DFT results

ordered MgSn0.5Si0.5O3 (R3, no. 146) (+1.5% equibiaxial strain in (0001)) was studied in PBEsol+D3(BJ) (remark: doubtful), where its hole conductivity effective mass (directional harmonic mean) equals 2.262 mₑ.
Within PBE, ordered In0.6Ga0.4P0.2As0.8 (Imm2, no. 44) is found to have a lattice parameter a of 4.210 Å, a b-axis length of 4.221 Å, a unit-cell parameter c of 29.94 Å, a theoretical density of 5.084 g cm⁻³, a mean nearest-neighbour distance of 2.567 Å and a minimum distance from P to its nearest neighbors of 2.463 Å.
Zr3Nb2Al3 (P63/mcm) was studied in PBEsol, where its N(E) within ~0.4 eV of EF equals 0.775 states/eV per atom.
Within HSE06@PBE, Cd2In3AlO8 (R-3m) is found to have a calculated smallest direct gap of 2.656 eV.
Li2NiHfS4 (P2/m) was studied in PBEsol, where its formation enthalpy equals -1.17 eV/atom.
BeSe (P63/mmc) was studied in GFN1-xTB (tight binding), where its arithmetic mean of the Voigt and Reuss shear moduli equals 42.19 GPa, its Young's modulus (Voigt–Reuss–Hill average) equals 110.9 GPa, its energy difference ΔE with respect to the zincblende phase equals 777.1 meV/atom and its ν_VRH equals 0.315.
In the lab, Na2SO4 (Cmcm) shows a density of 2.696 g/cm³ (III (orthorhombic)) and a = 5.627, b = 8.966, c = 6.974 Å (diffraction, on the paper's own axes). Na2SO4 (Cmcm, no. 63) was studied in PBE, where its theoretical density equals 2.578 g cm⁻³, its mean nearest-neighbour distance equals 1.746 Å, its lattice parameter a equals 5.725 Å, its b-axis length equals 9.079 Å, its unit-cell parameter c equals 7.040 Å and its average nearest-neighbor distance at the 4-coordinate S site equals 1.498 Å.
Within PET-OMat-S (machine-learned potential), a nanosheet of SnCuO2 (uniaxial Δa/a0 = +1.6% at fixed transverse dimensions, with a the shortest lattice vector) is found to have a strain energy of 1.915 meV/atom and a uniaxial stress as force per unit width (positive for tension) of 1.015 N/m.
Within rev-vdW-DF2, Zn3H4O5 (P-3m1, no. 164) is found to have a bulk modulus K of 65 GPa.
Within MACE-MPA-0+D3(BJ) (machine-learned potential), Sr2HfSnO6 (I4/m) is found to have a volume of 13.5 A^3/atom.
Ga2InN3 (Immm, no. 71) was studied in SevenNet-0+D3(BJ) (machine-learned potential), where its bulk modulus K equals 205 GPa.
BaPbHf2O6 (P4/mmm, no. 123) (-2.4% equibiaxial strain in (001)) was studied in PBE, where its strain energy equals 19.86 meV/atom and its average in-plane normal stress (+ tensile, − compressive) equals -9.539 GPa.
Within r2SCAN, CoSi2 (I4/mmm) is found to have a N(E) within ~0.2 eV of EF of 0.286 states/eV per atom and an average vF of 6.877 10⁵ m/s.
Within PBEsol, V6CoNi (Pm-3, no. 200) is found to have a N(E) within ~0.2 eV of EF of 1.056 states/eV per atom.
FeCoNi2B2 (Fmm2, no. 42) was studied in LDA, where its N(E) within ~0.2 eV of EF equals 0.874 states/eV per atom, its spin polarization around the Fermi energy equals -40.53 % and its highest spin magnetic moment among all atomic sites equals 2.223 μB.
YPt2InBi (P4/nmm, no. 129) was studied in r2SCAN, where its formation enthalpy equals -0.61 eV/atom.
ZrTaSe2Te2 (P-6m2, no. 187) was studied in PBE, where its N(E) within ~0.2 eV of EF equals 0.779 states/eV per atom.
KNa4AgSb2 (R-3m, no. 166) was studied in SevenNet-0+D3(BJ) (machine-learned potential), where its bulk modulus K equals 22 GPa.
HfZrCN (R3m, no. 160) was studied in r2SCAN (remark: doubtful: it includes the strain energy of another functional's geometry), where its formation enthalpy equals -1.62 eV/atom.
SnSi5 (P3m1, no. 156) was studied in GW (G0W0@PBE), where its calculated bandgap energy equals 0.51 eV.
TaWRh6 (P4/mmm, no. 123) was studied in r2SCAN (remark: doubtful: it includes the strain energy of another functional's geometry), where its formation enthalpy equals -0.42 eV/atom.
CsRbPdBr5Cl (Imm2) was studied in HSE06@PBE, where its calculated bandgap energy equals 1.53 eV.
When unstrained H2 (solid, P63/mmc) is measured, the band gap is 15.0 eV (solid molecular hydrogen). Within GW (G0W0@LDA), H (Cmmm, no. 65) (under +0.75% shear between [010] and [100]) is found to have a calculated bandgap energy of 14.09 eV.
ordered GaP0.125As0.75Sb0.125 (Pmm2, no. 25) was studied in PET-OMAD-S (machine-learned potential) (remark: without LO-TO splitting), where its highest optical phonon frequency at Γ equals 335 cm⁻¹.